{"formula": "Fe3S4", "sg": "C2/m", "measured": "Fe3S4 (Fd-3m): net moment = 0.534 μB/atom (at 5 K, from the saturation magnetisation, on a powder of microcrystals)", "xc": "BLYP", "net magnetic moment [μB/atom]": 0.72}